DFT results

formula; space group; case; functional; result; experiment
monoclinic Ir2Li6O7; No. 12; -; DFT (r2SCAN); lead of parallel spins over the best other order -165 meV per magnetic atom; -
orthorhombic Ni2Pd4Y; No. 65; (1 7 1)-oriented surface; DFT (PBEsol); work function 4.46 eV; -
triclinic BCCeCsN4; No. 2; -; DFT (r2SCAN); volume 18.4 Å³ per atom; -
monoclinic HfO5Sn3; No. 14; -; r²SCAN+rVV10; formation energy -2.18 eV per atom; -
triclinic F10Fe3Mn; No. 1; -; r²SCAN+U; bulk modulus 64 GPa; -
tetragonal BW4; No. 115; -; DFT (r2SCAN); "density 18.11 g/cm³; energy above competing phases 11 meV/atom; cohesive energy 7.76 eV/atom; states at Fermi level 0.34 per eV per atom"; -
AlB2-type B2Y; -; -; DFT (r2SCAN); bulk modulus 167 GPa; -
tetragonal AlFe3Li4Mn8O16; No. 115; -; r²SCAN+U; "magnetisation with spins free to turn 0.21 T; net moment per magnetic atom with spins free to turn 0.63 μB"; -
rhombohedral Bi; R-3m; -; r²SCAN+rVV10; volume 35.5 Å³ per atom; volume = 35.07 Å³/atom (78 K, diffraction)
orthorhombic CdMg2S2Se; No. 36; -; r²SCAN+rVV10; "shear modulus 18 GPa; Young's modulus 48 GPa"; -
monoclinic Ga2Mn3Ni7Y6; No. 12; (1 1 2)-oriented surface; DFT (r2SCAN); surface energy 1.43 J/m²; -
BaSnMoO6; P-1; no spin; DFT (r2SCAN); formation energy -2.37 eV per atom; -
monoclinic CrNiO2; No. 11; -; r²SCAN+U; bulk modulus 172 GPa; -
CdAlGeAs3; P-4; -; r²SCAN+rVV10; volume 24.1 Å³ per atom; -
Sc2ZrFe2Ru4Sb3; I4/mmm; double counting: fixed, bands: r2scan, kelvin: 600; r²SCAN+DMFT at 600 K with a fixed double counting; magnetic ions' share of the states at the poorer edge of the gap by DMFT, taken as 0 if there is no gap or a wide band sets it 0.00 %; -
monoclinic CaLu2O5Sr; No. 11; -; DFT (r2SCAN); "density 7.31 g/cm³; cohesive energy 6.49 eV/atom"; -
rhombohedral AlHfMn3Ti; No. 160; -; DFT (r2SCAN); "shear modulus 84 GPa; Young's modulus 187 GPa"; -
MgSnSb2; R3m; -; r²SCAN+rVV10; theoretical band gap 0.00 eV; -
orthorhombic S2SrZn; No. 31; -; DFT (r2SCAN); formation energy -1.66 eV per atom; -
tetragonal BaKLaO9ReTi2; No. 99; -; r²SCAN+U; magnetic moment 0.00 μB per atom; -
monoclinic BaNi3Se4; No. 14; -; DFT (r2SCAN); "density 5.97 g/cm³; energy above competing phases 104 meV/atom; cohesive energy 4.02 eV/atom; states at Fermi level 0.29 per eV per atom"; -
beta-OPb; No. 57; (1 0 0)-oriented surface; r²SCAN+rVV10; ionization energy 5.00 eV; -
monoclinic Fe11O16; No. 10; -; r²SCAN+U; volume 10.9 Å³ per atom; -
rhombohedral Fe3Ni3O8; No. 166; -; DFT (r2SCAN); volume 10.0 Å³ per atom; -